Computed values

[PET-OMat-S+D3(BJ) (machine-learned potential)] Ga4PAsSb2 in I-42m: B0 = 60 GPa
[GGA-PBEsol] AlBP2 in P3m1, uniaxial strain ε = -1.5% along [1-100]: average transverse strain = 0.267 %
[r²SCAN] rock-salt ScAs in Fm-3m (remark: without LO-TO splitting): ω_max(Γ) = 234 cm⁻¹
[GGA-PBEsol] Li3Ga2 in R-3m: bulk resistivity at room temperature = 11.6 micro-ohm cm
[GGA-PBEsol] body-centered tetragonal In: volume per atom = 25.6 Å³ per atom [lab value: volume = 26.14 Å³/atom (diffraction)]
[GGA-PBEsol] AlBN2 in P-4m2: arithmetic mean of the Voigt and Reuss shear moduli = 178.3 GPa, polycrystalline Young's modulus (Hill) = 437.6 GPa, single-crystal elastic constant C11 = 562.3 GPa, single-crystal elastic constant C12 = 42.94 GPa, single-crystal elastic constant C13 = 172.2 GPa
[r²SCAN] diamond cubic Si: volume per atom = 20.2 Å³ per atom [lab value: volume = 20.02 Å³/atom (298 K, diffraction)]
[GGA-PBEsol] BaAlGeH in P3m1, at p = 4 GPa: B0 = 67 GPa
[HSE06@PBE] AlBAs2 in R3m: calculated band gap = 1.09 eV
[HSE06@PBE] KNaF2 in P4/mmm: calculated band gap = 7.82 eV
[PBE+D3(BJ)] Ca2ZnN2 in I4/mmm: harmonic mean of the directional hole effective masses = 0.775 m_0
[r²SCAN] cubic TiC, ε_biax = -1.2% in the (001) plane: density of states N(E) averaged over approximately EF ± 0.2 eV = 0.129 states/eV per atom, free-carrier plasma energy averaged over all directions = 3.816 eV, Drude plasma frequency for light polarized in the basal plane = 3.832 eV, c-axis unscreened plasma energy = 3.785 eV, direction-averaged ρλ = 23.43 10⁻¹⁶ Ω m², resistivity–mean free path product in the basal plane = 23.27 10⁻¹⁶ Ω m²
[GGA-PBEsol] MoWC2 in P-3m1: bulk resistivity at room temperature = 24.2 micro-ohm cm
[GGA-PBEsol] Na2LiRh3O6 in C2/m (remark: doubtful): effective mass of electrons = 1.29 m_0
[PBE+D4] zinc-blende HgSe, at p = 4 GPa: volume per atom = 27.8 Å³ per atom [lab value: HgSe (F-43m) at ambient pressure: volume = 28.15 Å³/atom (diffraction)]
[PET-MAD-S 1.6 (machine-learned potential)] face-centered cubic Ba: volume per atom = 65.3 Å³ per atom [lab value: Ba (Im-3m): volume = 63.44 Å³/atom (300 K, diffraction)]